Computed values

WC gives wurtzite GaSb (P63mc) a volume of 29.0 Å³ per atom.
GFN1-xTB (tight binding) predicts that Pb2Si6C5Ge3 (P3m1) has a density of states within about 0.4 eV of the Fermi level of 0.261 states/eV per atom.
PBE predicts that orthorhombic Al₄P₃As (Amm2) has an electron effective mass of 0.31 electron masses.
GFN1-xTB (tight binding) predicts that hexagonal SiGe (P6̄m2) (at 1 GPa) has a volume of 22.7 Å³ per atom.
Experiment gives WS2 (R3m) an optical gap of 2.07 eV (3R). PBE+D3(BJ) gives 3R-WS2 (R3m) a calculated band gap of 0.89 eV.
PW91 predicts that monoclinic MoWSi₄ (C2/m) has a density of states within about 0.2 eV of the Fermi level of 0.081 states/eV per atom.
In the lab, MgO (Fm-3m) shows a Poisson's ratio of 0.18 (295 K, Voigt-Reuss-Hill average of measured elastic constants), a longitudinal speed of sound of 9.771 km/s (polycrystal, 99.95% dense, 295 K, ultrasonic interferometry), a transverse speed of sound of 6.05 km/s (rock salt, polycrystal) and a Debye temperature of 941 K (periclase, single crystal, 298 K, from elastic constants). PBE gives rock-salt MgO a Poisson's ratio (Hill average) of 0.175, a longitudinal speed of sound in a polycrystal of 9.647 km/s, a transverse speed of sound in a polycrystal of 6.053 km/s and an elastic Debye temperature of 927.5 K.
r²SCAN gives monoclinic ZnNa₂SiO₄ (Pc) (remark: doubtful) a hole mass (harmonic mean over directions) of 3.261 m_e.